Calculated properties

Compound	Space group	Case	lab value	Theory	Remark	Result
Cd5MgS4Se2	P-3m1	-	-	DFT (PBEsol)	-	volume 20.2 Å³ per atom
orthorhombic Ca1 Mg2 Te3	Immm	-	-	DFT (PBEsol)	-	vt (polycrystal) 2.431 km s⁻¹; elastic Debye temperature θD 265.8 K
tetragonal Al2 Ca1 Te4	P4/nbm	(001) in-plane biaxial strain of +1%	-	DFT (PBEsol)	doubtful	average high-frequency dielectric constant 8.615; isotropically averaged refractive index n(λ → ∞) 2.935
tetragonal Ba2 F1 O3 Sc1	P4/nmm	-	-	hybrid DFT (HSE06)	-	theoretical minimum direct band gap 5.250 eV
orthorhombic As1 F6 O2 Pt1	Cmmm	-	-	vdW-DF2	-	DOS within ~0.2 eV of EF 0.582 states/eV per atom; DOS spin polarization near EF -73.56 %; largest local spin magnetic moment μ_spin 0.379 Bohr magnetons
tetragonal ordered CdGe₀.₅Si₀.₅Bi₂	I4̄	-	-	DFT (r2SCAN)	-	formation energy per atom 0.17 eV per atom
monoclinic C3 Ge1 Si3 Sn1	Cm	(010) biaxial strain, ε∥ = +1%, ε⊥ = 0	-	rSCAN	-	theoretical minimum direct band gap 0.392 eV
orthorhombic Ba2 O5 W1	Pnma	-	band gap 3.9 eV (powder, UV-vis diffuse reflectance)	hybrid DFT (HSE06)	-	theoretical minimum direct band gap 4.326 eV
rhombohedral Ba1 O6 S1 Se1	R3	-	-	rVV10	-	volume 22.0 Å³ per atom
trigonal ordered In₀.₅Al₀.₅P₀.₅As₀.₅	P3m1	+4.5% shear, axes [11̄00] and [0001]	-	PET-MAD-S 1.6 (machine-learned potential)	-	energy relative to the unstrained structure 4.114 meV atom⁻¹; shear stress 1.245 GPa
LaIr2B2C	I4/mmm	-	-	DFT (PBEsol)	-	bulk resistivity at room temperature 14.3 μΩ-cm
HfZr3CN3	Pm-3m	-	-	hybrid DFT (HSE06)	-	DOS within ~0.2 eV of EF 0.222 states/eV per atom
monoclinic strontium metavanadate (SrV₂O₆)	C2/m	-	-	DFT (PBEsol)	doubtful: two programs disagree under PBEsol	K0 69 GPa
orthorhombic ordered AlAs₀.₂Sb₀.₈	Imm2	pressurized to 0.5 GPa	-	DFT (PBEsol)	-	theoretical minimum direct band gap 0.882 eV
γ-indium monoselenide	R3m	(0001) in-plane biaxial strain of -3%	unstrained InSe (rhombohedral, R3m): smallest direct gap 1.35 eV	HSEsol	-	theoretical minimum direct band gap 1.641 eV
In2AlGaSe4	P1	-	-	DFT (PBEsol)	doubtful	average high-frequency dielectric constant 11.99; isotropically averaged refractive index n(λ → ∞) 3.462
beta-silicon nitride	P6₃/m	(0001) in-plane biaxial strain of +0.5%	unstrained Si3N4 (P63/m): thermal conductivity 20 W/(m K) (ceramic, 300 to 1260 K, hot-pressed, mean over range), thermal conductivity 69 W/(m K) (in the basal plane, 300 K), thermal conductivity 180 W/(m K) (along c, 300 K)	PET-OMat-S (machine-learned potential)	-	κl,avg (300 K) 154.0 W m-1 K-1; basal-plane (⊥ c) lattice thermal conductivity at room temperature 109.2 W m-1 K-1; phonon thermal conductivity along the c-axis at room temperature 243.6 W m-1 K-1; average κL at room temperature (isotopically pure) 160.9 W m-1 K-1
monoclinic ordered Zr₀.₅Ti₀.₅O₂	C2	-	Zr0.5Ti0.5O2 (alloy, Pbcn): band gap 3.65 eV (diffuse reflectance at room temperature)	hybrid DFT (HSE06)	-	theoretical minimum direct band gap 4.569 eV
trigonal ordered MoAs₀.₂₅P₁.₇₅	P3m1	-	-	PET-OMAD-S (machine-learned potential)	-	K0 139 GPa
Ga3Al2P3Sb2	Imm2	-3% biaxial strain in the (001) plane, other dimensions held	-	hybrid DFT (HSE06)	-	theoretical minimum direct band gap 0.829 eV
tetragonal Au3 P1 S4	I4̄2m	-	-	MS0	-	volume 20.7 Å³ per atom
rhombohedral tantalum disulfide (TaS₂)	R3̄m	-	-	DFT (LDA)	-	minimum optical phonon frequency ω_min at the Γ point (imaginary modes negative) 225.9 cm^-1
T2-MgAl2C2	P-3m1	-	-	DFT (PBEsol)	-	formation energy per atom -0.09 eV per atom
ilmenite-type zinc metatitanate	R3̄	-	formation enthalpy -309.1 kcal/mol (298 K)	MS2	doubtful: it includes the strain energy of another functional's geometry	formation energy per atom -2.43 eV per atom
rhombohedral Be1 Hg3 S2 Te2	R3m	-	-	hybrid DFT (HSE06)	-	theoretical bandgap 0.00 eV
trigonal Al1 Co2 Si2	P3̄m1	(101̄0) in-plane biaxial strain of +0.75%	-	hybrid DFT (HSE06)	-	DOS within ~0.2 eV of EF 0.220 states/eV per atom; energy relative to the unstrained structure 1.876 meV atom⁻¹; average of the two in-plane principal stresses (tension taken as positive) 3.305 GPa
monoclinic ordered Al₀.₂₅In₀.₇₅Te₂	C2/m	constrained to the AlIn₃Se₈ lattice	-	optPBE-vdW	-	DOS within ~0.4 eV of EF 0.509 states/eV per atom
tetragonal Hf2 Mg1 Ti1	P4/mmm	-	-	HISS+SOC	-	volume 21.4 Å³ per atom
Ni2GeO4	Fd-3m	-	-	SevenNet-l3i5 (machine-learned potential)	without LO-TO splitting	top zone-centre optical mode 705 cm^-1
monoclinic ordered SiS₀.₅Se₁.₅	C2	-	-	PET-OMat-S (machine-learned potential)	-	formation energy per atom -0.47 eV per atom
tetragonal Au1 Ga1 Te2	I4̄2d	-	-	PBEsol+SOC	-	elastic constant C44 27.27 GPa; Poisson's ratio (Voigt–Reuss–Hill average) 0.335; longitudinal wave velocity of the polycrystalline aggregate 3.332 km s⁻¹; vt (polycrystal) 1.662 km s⁻¹; elastic Debye temperature θD 179.8 K
rhombohedral ordered GeSe₀.₅Te₀.₅	R3m	(0001) in-plane biaxial strain of +1%	-	PBEsol0	-	theoretical bandgap 1.09 eV